With evGW0@r²SCAN, we obtain for Ba2ZrSnO6 (Fm-3m) a calculated bandgap energy of 6.4 eV. In the lab, BaZr0.5Sn0.5O3 (alloy, Pm-3m) shows a band gap of 4.2 eV (UV-vis diffuse reflectance at room temperature). With MACE-MPA-0 (machine-learned potential), we obtain for Rb2CrBr4 (I4/mmm) a lowest optical phonon frequency at Γ (imaginary shown as negative) of 39.90 cm⁻¹. Calculations on Cd1 Mg1 S2 (Pmn21) (uniaxially strained by -2.4% along [001]) with r2SCAN meta-GGA (remark: without LO-TO splitting) yield a highest Γ-point phonon frequency of 353 cm⁻¹. Calculations on Cu (Im-3m) with GFN1-xTB (tight binding) yield a structural energy difference ΔE relative to the fcc phase of 20.75 meV/atom. Calculations on Cu2 Mg1 Se4 Si1 (I-42m) with PET-OMat-S (machine-learned potential) yield a G_Hill of 24.60 GPa, an isotropic Young's modulus in the Voigt–Reuss–Hill (VRH) scheme of 65.03 GPa, an elastic modulus C11 of 84.38 GPa, an elastic modulus C12 of 52.86 GPa, an elastic modulus C13 of 49.21 GPa and an elastic modulus C33 of 76.95 GPa. Calculations on TaSb2 (I4/mmm) (on the lattice of HfSb2) with HSE06 hybrid DFT (remark: doubtful) yield a ⟨v_F⟩ of 7.787 10⁵ m/s. Calculations on PbMg4SeTe4 (I4/mmm) with PET-MAD-S 1.6 (machine-learned potential) yield a mean atomic volume of 27 Å³/atom. With HSE12, we obtain for Bi1 F3 Fr2 H3 Rb1 (Fmm2) (remark: doubtful: the cell and its end members may not have kept one structure) an excess enthalpy over a mechanical mixture of Fm-3m Fr2RbBiF6 and Fm-3m Fr2RbBiH6 of 6.977 meV/atom. Calculations on Pd1 Pt1 Sc1 Sn1 (F-43m) with DFT (PBEsol) yield a calculated bandgap energy of 0.0 eV. With DFT (PBEsol), we obtain for Ga2 In1 S3 Sc6 (C2/m) a compression modulus of 87 GPa. With r2SCAN meta-GGA, we obtain for ZnTiN2 (I-42d) a lowest optical phonon frequency at Γ (imaginary shown as negative) of 158.1 cm⁻¹, an ε_∞ (isotropic average) of 7.404, a long-wavelength index of refraction (isotropic average) of 2.721 and a n_e − n_o of 0.094. Calculations on ilmenite-type calcium metaplumbate with DFT (PBEsol) yield a lowest optical phonon frequency at Γ (imaginary shown as negative) of 100.2 cm⁻¹, an ε_∞ (isotropic average) of 4.931, a long-wavelength index of refraction (isotropic average) of 2.221 and a n_e − n_o of -0.193. With HSE06 hybrid DFT, we obtain for chalcopyrite copper aluminum disulfide a lattice constant a of 5.341 Å, a lattice parameter c of 10.48 Å, a mass density of 3.437 g/cm³, a nearest-neighbor distance averaged over all atoms of 2.280 Å and an average distance from Cu to its 4 nearest neighbors of 2.335 Å. As measured, CuAlS2 (I-42d) has a = 5.334, c = 10.444 Å (chalcopyrite) and a density of 3.45 g/cm³. Calculations on Al1 In2 N6 Sc3 (P-3m1) with DFT (PBEsol) yield an elastic-constant Debye temperature T_D of 661.0 K. With PET-MAD-S 1.6+D3(BJ) (machine-learned potential), we obtain for In2Ga6Se7S (P3m1) a G_Hill of 19.48 GPa, an isotropic Young's modulus in the Voigt–Reuss–Hill (VRH) scheme of 49.02 GPa, an elastic modulus C11 of 91.65 GPa, an elastic modulus C12 of 26.23 GPa, an elastic modulus C13 of 11.00 GPa and an elastic modulus C33 of 46.31 GPa. With MACE-MPA-0 (machine-learned potential), we obtain for Cs1 Li2 Rb1 S4 Sn2 (Cm) a compression modulus of 14 GPa. With MACE-MPA-0 (machine-learned potential), we obtain for ZnTeO4 (P2/c) (+3.6% biaxial strain in the (010) plane, other dimensions held) a lowest optical phonon frequency at Γ (imaginary shown as negative) of 66.25 cm⁻¹. Calculations on SiGe (Pnnm) with DFT (PBEsol) yield a compression modulus of 81 GPa. With DFT (PBEsol), we obtain for Hf1 O6 Ti1 W1 (P1) a transverse acoustic velocity v_T in polycrystalline form of 1.292 km/s and an elastic-constant Debye temperature T_D of 157.6 K. Calculations on gallium nitride (Cmc21) with r2SCAN meta-GGA yield a G_Hill of 111.3 GPa, an isotropic Young's modulus in the Voigt–Reuss–Hill (VRH) scheme of 280.4 GPa, a VRH Poisson's ratio of 0.260, a polycrystalline longitudinal sound velocity of 7.509 km/s, a transverse acoustic velocity v_T in polycrystalline form of 4.279 km/s and an elastic-constant Debye temperature T_D of 628.5 K. As measured, GaN (P63mc) has a shear modulus of 118 GPa, a Young's modulus of 295 GPa (nanoindentation), a Poisson's ratio of 0.183 (298 K), a transverse speed of sound of 4.444 km/s (single crystal, average of measured single-crystal elastic constants) and a Debye temperature of 600 K (298 K). As measured, GaN (wurtzite, P63mc) has a longitudinal speed of sound of 8 km/s. Calculations on Mn1 S4 Sn1 (P2/m) ([010]–[001] shear strain: +4.5%) with rev-vdW-DF2+SOC yield a density of electronic states g(E) within roughly 0.2 eV on either side of the Fermi level of 0.151 states/eV per atom, a max. atomic spin moment m_s of 2.883 μB and a maximum magnitude of the site-projected orbital moment of 0.003 μB. Calculations on Mg3Zn2S5 (C2/m) with r2SCAN meta-GGA yield a static dielectric constant ε_0 of 43. With DFT (PBEsol), we obtain for La1 Ni1 O4 (P-1) (uniaxially strained by -1% along [001]) (remark: without LO-TO splitting) a highest Γ-point phonon frequency of 896 cm⁻¹. With HSE06 hybrid DFT, we obtain for D022 tantalum trialuminide (+2% biaxial strain in (001), no Poisson relaxation) a density of electronic states g(E) within roughly 0.2 eV on either side of the Fermi level of 0.110 states/eV per atom, a strain energy of 13.83 meV/atom and an avg. in-plane stress (+ = tension) of 6.724 GPa.